an antiparallel bilayer of WSi2N4 in AbBcBbA BaAcAaB stacking, sites lettered from the bottom, anions in capitals; HSE06 on r2SCAN+rVV10 geometries (remark: not checked against measurements); theoretical band gap: 2.7 eV
monoclinic (P21/c) Hf0.5Zr0.5O2 with Gd on 3.12% of the cation sites, Ga on 3.12% of the cation sites and compensating vacancies on 1.56% of the O sites, stress-free, one quasi-random Hf15Zr15GdGaO63 cell; DFT (LDA) (remark: not checked against measurements; 4f levels left out); theoretical band gap (counting any defect levels): 3.7 eV
Hf-doped rutile TiO2 (1 Hf replacing Ti in 8 formula units), (101) film clamped to the lattice of IrO2, space group P-1; HSE06 on r2SCAN+rVV10 geometries (remark: not checked against measurements; for one orientation of the dopants); theoretical band gap: 3.5 eV
tetragonal polymorph of Hf0.5Zr0.5O2 (P42/nmc) with 6.25% of its cation sites taken by Lu and 6.25% by Ta, stress-free, one quasi-random Hf14Zr14Lu2Ta2O64 cell; HSE06 on r2SCAN+rVV10 geometries (remark: not checked against measurements); theoretical band gap (counting any defect levels): 5.5 eV
180° wall between polar domains on the (11-20) plane of wurtzite BeO, the armchair inversion boundary, at -4% biaxial strain across the polar axis; HSE06 on r2SCAN+rVV10 geometries (remark: not checked against measurements; small changes of the gap are unreliable); theoretical band gap (of a single domain, on the supercell's k-mesh): 10.1 eV; theoretical band gap (with the walls, on the supercell's k-mesh): 10.2 eV; valence band edge relative to a single domain's: -0.05 eV; conduction band edge relative to a single domain's: 0.02 eV
rs-MgO (16-f.u. supercell, 5 Mg replaced with Be), lowest arrangement found, stress-free, space group P1; r2SCAN+rVV10 (remark: not checked against measurements; the rock-salt cell is probably only metastable); theoretical band gap: 5.5 eV
halite-structured Al0.67Sc0.33N with a cation-site Be occupancy of 6.25% and compensating nitrogen vacancies making up 2.08% of the N sublattice, stress-free, one quasi-random Al29Sc16Be3N47 cell; DFT-PBEsol (remark: the same calculation in HSE06 missed its lab check); theoretical band gap (counting any defect levels): 1.3 eV
NiO [R-3m]; RPBE//rev-vdW-DF2 (remark: open d shells are described poorly without a U; on a k-mesh that can miss the band edges); theoretical band gap: 1.1 eV [measured: band gap = 4.0 eV (powder, O K-edge x-ray emission and absorption)]
perovskite modification of LaLuO3, (001) film at +2% biaxial strain, space group P21/m; r2SCAN+rVV10 (remark: not checked against measurements; 4f levels left out); theoretical band gap: 5.1 eV
tetragonal polymorph of ZrO2 (P42/nmc) with silicon replacing 6.25% of the host cations, clamped to the polar phase's (111) plane at -3% biaxial strain, in its own lowest orientation, one quasi-random Zr30Si2O64 cell; DFT (LDA) (remark: not checked against measurements; the tetragonal cell is distorted, and is tetragonal only on average); theoretical band gap (counting any defect levels): 4.0 eV
perovskite SrTiO3 supercell of 4 formula units with 1 Sr replaced by Ti and another 1 Sr removed, lowest arrangement found, stress-free, space group P1; DD-PBE0 on r2SCAN+rVV10 geometries (remark: not checked against measurements); theoretical band gap: 4.4 eV
Ca-Si co-doped wurtzite AlN with 8.33% Ca and 8.33% Si on the cation sites, (0001) film at 0% biaxial strain, one quasi-random Al40Ca4Si4N48 cell; HSE06 on r2SCAN+rVV10 geometries (remark: this method missed its lab check); theoretical band gap (counting any defect levels): 4.4 eV
Ce-doped m-HfO2 (P21/c), 6.25 cat% Ce, clamped to the polar phase's (001) plane at -1% biaxial strain, in its own lowest orientation, one quasi-random Hf30Ce2O64 cell; HSE06 on r2SCAN+rVV10 geometries (remark: not checked against measurements); theoretical band gap (counting any defect levels): 4.2 eV
Ca-doped SrZrO3 perovskite (6 Ca replacing Sr per 8 f.u.), one quasi-random cell, stress-free, space group P21/m; DD-PBE0 on r2SCAN+rVV10 geometries (remark: not checked against measurements); theoretical band gap: 6.0 eV
ZrO2:Te (Pca2₁, Te on 6.25% of cation sites), stress-free, one quasi-random Zr30Te2O64 cell, uniform polarization reversal with oxygen crossing the cation planes, through Pbcm; HSE06 on r2SCAN+rVV10 geometries; theoretical band gap (at the transition state): 4.5 eV
Pca2₁ ZrO2 with 12.5% Sc on cation sites and 6.25% F on anion sites, stress-free, one quasi-random Zr28Sc4O60F4 cell, uniform polarization reversal with the polar and spacer layers swapping roles; HSE06 on r2SCAN+rVV10 geometries; theoretical band gap (at the transition state): 5.7 eV
rutile TiO2 with 1 Al for Ti and 1 Ta for Ti in 8 formula units, lowest arrangement found, (001) film at -2% biaxial strain, space group Cm; DD-PBE0 on r2SCAN+rVV10 geometries (remark: not checked against measurements); theoretical band gap: 3.3 eV
scandium- and fluorine-doped Hf0.5Zr0.5O2 in the nonpolar Pbcn o-phase (6.25% of cation sites and 3.12% of anion sites, respectively), stress-free, one quasi-random Hf15Zr15Sc2O62F2 cell; HSE06 on r2SCAN+rVV10 geometries (remark: not checked against measurements); theoretical band gap (counting any defect levels): 6.2 eV
180° wall between polar domains on the (31-40) plane of wurtzite AlN, an IDB* with a kink every 3½ cells, whose step moves those kinks, at +2% biaxial strain across the polar axis; r2SCAN+rVV10 (remark: not checked against measurements; small changes of the gap are unreliable); theoretical band gap (of a single domain, on the supercell's k-mesh): 4.5 eV; theoretical band gap (with the walls, on the supercell's k-mesh): 4.4 eV; valence band edge relative to a single domain's: 0.08 eV; conduction band edge relative to a single domain's: -0.03 eV
polar orthorhombic (Pca21) Hf0.5Zr0.5O2 with Fe on 18.8% of the cation sites and compensating vacancies on 4.69% of the O sites, stress-free, one quasi-random Hf13Zr13Fe6O61 cell, uniform polarization reversal with the polar and spacer layers swapping roles; HSE06 on r2SCAN+rVV10 geometries (remark: includes an atom's hop to another site; an electronic state is unsure); theoretical band gap (at the transition state): 3.3 eV
the head-to-tail 90° domain wall on (011) in polar orthorhombic (Pca21) Hf0.5Zr0.5O2, a twin that exchanges b and c, by the operation (-a,c,b), cations ordered in planes that alternate along a; r2SCAN+rVV10 (remark: not checked against measurements); theoretical band gap (of a single domain, on the supercell's k-mesh): 4.6 eV; theoretical band gap (with the walls, on the supercell's k-mesh): 4.2 eV; valence band edge relative to a single domain's: 0.09 eV; conduction band edge relative to a single domain's: -0.31 eV; size of the potential step across the wall: 0.35 eV
Ba-doped m-Hf0.5Zr0.5O2 (P21/c), 3.12 cat% Ba, with 1.56% compensating O vacancies, clamped to the polar phase's (111) plane at 0% biaxial strain, in its own lowest orientation, one quasi-random Zr16Hf15BaO63 cell; DFT-PBEsol (remark: not checked against measurements); theoretical band gap (counting any defect levels): 3.6 eV
perovskite-type SrTiO3 in which lanthanum replaces 1 of the strontium atoms and nitrogen replaces 1 of the oxygen atoms in 8 formula units, lowest arrangement found, stress-free, space group P1; HSE06 on r2SCAN+rVV10 geometries (remark: not checked against measurements); theoretical band gap: 2.8 eV
magnesium and silicon co-doped zinc blende GaN, 25 at.% Mg and 25 at.% Si on the cation sublattice, stress-free, one quasi-random Ga24Mg12Si12N48 cell; HSE06 on r2SCAN+rVV10 geometries (remark: this method missed its lab check); theoretical band gap (counting any defect levels): 3.1 eV